First-principles data

According to r²SCAN, Ti4MoCo3 (P4/mmm) has a cell parameter a of 3.037 Å, a unit cell dimension c of 11.82 Å, a mass density of 7.073 g/cm³ and a mean nearest-neighbor separation of 2.587 Å.
At the r²SCAN+D3(BJ) level, TiPtSe4 (titanium platinum selenide) (P2/m) (at 1.5 GPa) shows a cell parameter a of 5.740 Å, a b of 3.629 Å, a unit cell dimension c of 6.068 Å, a mass density of 7.343 g/cm³, a mean nearest-neighbor separation of 2.524 Å and an avg. NN distance at the Se site (3 neighbors) of 2.535 Å.
At the r²SCAN level, ZrTa5B6 (zirconium tantalum boride) (C2/m) shows a cell parameter a of 10.87 Å, a b of 3.275 Å, a unit cell dimension c of 9.265 Å, a mass density of 11.80 g/cm³, a mean nearest-neighbor separation of 2.293 Å and a conventional-cell β of 115.2 degrees.
At the HSE level, PdGeS (Pca21) (+1.5% biaxial strain in the (010) plane) shows a cell parameter a of 5.964 Å, a b of 5.898 Å, a unit cell dimension c of 5.929 Å, a mass density of 6.723 g/cm³, a mean nearest-neighbor separation of 2.358 Å and a minimum distance from Ge to its nearest neighbors of 2.302 Å.
According to PBE+U, RbNiVO4 (Pnma) has a cell parameter a of 9.008 Å, a b of 5.639 Å and a unit cell dimension c of 10.49 Å.
At the HSE level, MgO (Pm-3m) shows a cell parameter a of 2.619 Å, a mass density of 3.724 g/cm³, a mean nearest-neighbor separation of 2.268 Å, a minimum distance from Mg to its nearest neighbors of 2.268 Å and a longest Mg bond length in the first coordination shell of 2.268 Å. Experimentally, MgO (Fm-3m) has a density of 3.58 g/cm³ (Irtran 5).
According to r²SCAN, AgCu3 (C2/m) (+2.4% biaxial strain in the (001) plane) has a cell parameter a of 8.914 Å, a b of 2.737 Å, a unit cell dimension c of 4.453 Å, a mass density of 9.422 g/cm³, a mean nearest-neighbor separation of 2.562 Å and a minimum distance from Ag to its nearest neighbors of 2.613 Å.
At the r²SCAN level, HfTiCo2B6 (C2/m) shows a cell parameter a of 17.60 Å, a b of 3.218 Å, a unit cell dimension c of 6.103 Å, a mass density of 7.863 g/cm³, a mean nearest-neighbor separation of 1.931 Å and a conventional-cell β of 90.01 degrees.
At the r²SCAN+rVV10 level, HfTaSeTe3 (Pm) shows a cell parameter a of 6.529 Å, a b of 3.762 Å, a unit cell dimension c of 6.722 Å, a mass density of 8.260 g/cm³, a mean nearest-neighbor separation of 2.719 Å and a conventional-cell β of 90.51 degrees.
According to r²SCAN, ordered Hf3Te0.75S0.25 (P1) (+1.2% biaxial strain in the (001) plane) has a cell parameter a of 5.538 Å, a b of 8.401 Å, a unit cell dimension c of 8.280 Å, a mass density of 12.30 g/cm³, a mean nearest-neighbor separation of 2.797 Å and a minimum distance from Hf to its nearest neighbors of 2.652 Å.
At the r²SCAN level, V8Zn (I4/mmm) shows a cell parameter a of 8.834 Å, a unit cell dimension c of 3.086 Å, a mass density of 6.521 g/cm³, a mean nearest-neighbor separation of 2.561 Å, a minimum distance from Zn to its nearest neighbors of 2.631 Å and a longest Zn bond length in the first coordination shell of 3.086 Å.
At the rev-vdW-DF2 level, TaCoSe2 (P21/c) (at 6 GPa) shows a cell parameter a of 7.213 Å, a b of 5.924 Å, a unit cell dimension c of 7.476 Å, a mass density of 9.447 g/cm³, a mean nearest-neighbor separation of 2.419 Å and an average first-shell bond length around the Se site of 2.543 Å.
At the r²SCAN level, intermetallic Pt3CuNiAl3 (I4mm) shows a cell parameter a of 5.554 Å, a unit cell dimension c of 14.51 Å, a mass density of 11.70 g/cm³, a mean nearest-neighbor separation of 2.515 Å, a minimum distance from Ni to its nearest neighbors of 2.512 Å and a longest Ni bond length in the first coordination shell of 2.824 Å.
At the r²SCAN level, A15 Cr3Ge (-1% uniaxial strain along [111]) shows a cell parameter a of 4.532 Å, a mass density of 8.155 g/cm³, a mean nearest-neighbor separation of 2.331 Å, a minimum distance from Ge to its nearest neighbors of 2.527 Å, a longest Ge bond length in the first coordination shell of 2.541 Å and an average transverse strain of 0.280 %. As measured, unstrained Cr3Ge (cubic, Pm-3n) has a density of 7.28 g/cm³. As measured, unstrained Cr3Ge (β-W type, Pm-3n) has a = 4.614 Å.
According to r²SCAN, ordered Ga0.6Al0.4As (I-4m2) (-2% biaxial strain in the (001) plane) has a cell parameter a of 3.934 Å, a unit cell dimension c of 28.81 Å, a mass density of 4.751 g/cm³, a mean nearest-neighbor separation of 2.437 Å, a minimum distance from Ga to its nearest neighbors of 2.436 Å and a longest Ga bond length in the first coordination shell of 2.440 Å.
According to r²SCAN, intermetallic Ti4RuCo4Ni (P4/mmm) (+0.75% biaxial strain in the (001) plane) has a cell parameter a of 3.038 Å, a unit cell dimension c of 13.85 Å, a mass density of 7.629 g/cm³, a mean nearest-neighbor separation of 2.518 Å, a minimum distance from Ru to its nearest neighbors of 2.646 Å and a longest Ru bond length in the first coordination shell of 3.038 Å.
According to r²SCAN, NaCl-type LaN (at 9 GPa) (remark: doubtful: the k-mesh, or the interpolation on it, may be too coarse) has a cell parameter a of 5.195 Å, a mass density of 7.245 g/cm³, a mean nearest-neighbor separation of 2.597 Å, a minimum distance from N to its nearest neighbors of 2.597 Å, a longest N bond length in the first coordination shell of 2.597 Å and a change in cell volume of -6.115 %. Measurements on LaN (Fm-3m) at ambient pressure find a density of 6.85 g/cm³. Measurements on LaN (NaCl type, Fm-3m) at ambient pressure find a = 5.3 Å.
At the HSE level, wurtzite-derived Mg2PN3 (-2.4% uniaxial strain along [010]) shows a cell parameter a of 9.755 Å, a b of 5.506 Å, a unit cell dimension c of 4.743 Å, a mass density of 3.171 g/cm³, a mean nearest-neighbor separation of 1.766 Å and a minimum distance from P to its nearest neighbors of 1.607 Å. In the lab, Mg2PN3 (Cmc21) shows a = 9.705 Å (powder X-ray diffraction, on the paper's own axes).
According to r²SCAN+D3(BJ), C9H9ClN2O2 (P-1) (+2.4% biaxial strain in the (001) plane) has a cell parameter a of 7.121 Å, a b of 7.454 Å, a unit cell dimension c of 9.105 Å, a mass density of 1.559 g/cm³, a mean nearest-neighbor separation of 1.197 Å and a minimum distance from Cl to its nearest neighbors of 1.748 Å. When C9H9ClN2O2 (P-1) is measured, a = 7.162, b = 7.417, c = 9.469 Å (298 K, X-ray diffraction, on the paper's own axes).
According to r²SCAN, Al3In3P2N3Sb (Pmm2) has a cell parameter a of 3.922 Å, a b of 10.39 Å, a unit cell dimension c of 5.400 Å, a mass density of 4.916 g/cm³, a mean nearest-neighbor separation of 2.149 Å and a minimum distance from Sb to its nearest neighbors of 2.567 Å.
According to r²SCAN, In2AlN2P (P3m1) has a cell parameter a of 3.613 Å, a unit cell dimension c of 17.87 Å, a mass density of 5.186 g/cm³ and a mean nearest-neighbor separation of 2.101 Å.
At the r²SCAN+rVV10 level, ScGe2BiTe5 (P3m1) (-1% biaxial strain in the (0001) plane) shows a cell parameter a of 4.188 Å, a unit cell dimension c of 17.36 Å, a mass density of 6.531 g/cm³, a mean nearest-neighbor separation of 2.931 Å, a minimum distance from Bi to its nearest neighbors of 3.003 Å and a longest Bi bond length in the first coordination shell of 3.321 Å.
At the r²SCAN level, WMo3 (P2/m) (+0.75% uniaxial strain along [001]) shows a cell parameter a of 2.734 Å, a b of 4.453 Å, a unit cell dimension c of 5.277 Å, a mass density of 12.38 g/cm³, a mean nearest-neighbor separation of 2.733 Å and a minimum distance from Mo to its nearest neighbors of 2.733 Å.
At the r²SCAN level, Ag2Cu2O3 (I41/amd) (at 3 GPa) shows a cell parameter a of 5.817 Å, a unit cell dimension c of 10.71 Å, a mass density of 7.165 g/cm³, a mean nearest-neighbor separation of 1.955 Å, a minimum distance from O to its nearest neighbors of 1.897 Å and a longest O bond length in the first coordination shell of 2.060 Å. As measured, Ag2Cu2O3 (I41/amd) at ambient pressure has a = 5.898, c = 10.714 Å (single crystal, single-crystal X-ray diffraction).